First-principles data

Calculations on InB3P3Sb [R3m] with r²SCAN yield a heat of formation of 0.10 eV per atom.

Calculations on A15 SnZr3 [Pm-3n] with PET-OMAD-S (machine-learned potential) yield a longitudinal sound velocity vl (polycrystalline) of 4.275 km/s, a transverse sound velocity vt of the polycrystalline aggregate of 2.072 km/s and an elastic-constant Debye temperature TD of 249.4 K.

Calculations on AgAuPdY [F222] with GGA-PBEsol yield a volume per atom of 18.2 A^3/atom.

Calculations on BaSiF6 [R-3m] with PET-MAD-S 1.6 (machine-learned potential) yield a volume per atom of 13.1 A^3/atom. In experiments on it, the volume is 13.08 Å³/atom (diffraction).